Computed values

Formula & Symmetry & System & Theory & Remark & Volume per atom [Å3/atom] & experimental value \\
\hline
ScZr₃ & #25 & - & MACE-MPA-0 (machine-learned potential) & - & 23.3 & - \\
AlGaN₂ & #160 & (0001) biaxial strain, ε = +1.6% & PBEsol & - & 11.2 & - \\
Cd₅MgS₆ & #12 & - & SevenNet-0 (machine-learned potential) & - & 20.4 & - \\
Rh2CuInB & P4/mmm & - & OFR2 & - & 13.4 & - \\
Na₂Hf₂O₅ & #12 & uniaxial strain ε = +0.75% along [100] & SOGGA & - & 16.3 & - \\
bcc copper & - & - & GFN1-xTB (tight binding) & - & 14.1 & Cu (Fm-3m): volume = 11.79 Å³/atom (293 K, diffraction) \\
MoNi₂Cu & #123 & - & r2SCAN & - & 11.9 & - \\
copper(II) oxide & #131 & - & vdW-DF & - & 11.8 & CuO (C2/c): volume = 10.11 Å³/atom (diffraction) \\
gamma-Nb₄N₃ & - & - & HISS & - & 11.6 & - \\
AuInTe₂ & #1 & (001) biaxial strain, ε = -0.8% & PBEsol & - & 29.4 & - \\
NH4Br & Imm2 & - & PBEsol & doubtful: two programs disagree under PBEsol & 14.2 & NH4Br (P-43m): volume = 10.67 Å³/atom (diffraction) \\
CuSnBi & #216 & - & PBEsol & - & 23.7 & - \\
Ta₄AlGa & #97 & - & r2SCAN & - & 16.9 & - \\
Ba₂RuRhGe₂ & #115 & uniaxial strain ε = +1% along [100] & r2SCAN & - & 29.3 & - \\
CsNa₂SbSeS₃ & #8 & - & PET-OMat-S (machine-learned potential) & - & 32.0 & - \\
Zr₆GaAl & #187 & - & PBEsol & - & 20.2 & - \\
K₂AuBi & #63 & - & PET-OMAD-S (machine-learned potential) & - & 34.2 & - \\
Ba₂VO₄ & #139 & (100) biaxial strain, ε = +2% & r2SCAN & - & 15.6 & - \\
YPd₂Al & #194 & pressure: 3 GPa & HSE12 & - & 18.3 & - \\
diplatinum silicide & #225 & - & r2SCAN & - & 15.4 & Pt2Si (I4/mmm): volume = 15.49 Å³/atom (diffraction) \\
SrCoO₆Cl & #149 & - & HSE06 & - & 11.5 & - \\
SiGe & #115 & - & PBEsol & - & 21.3 & - \\
Z-phase TaCrN & #129 & - & AM05 & - & 10.8 & - \\
Sb2S3 & P-1 & - & PET-OMat-S+D3(BJ) (machine-learned potential) & - & 25.9 & Sb2S3 (Pnma): volume = 24.38 Å³/atom (293 K, diffraction) \\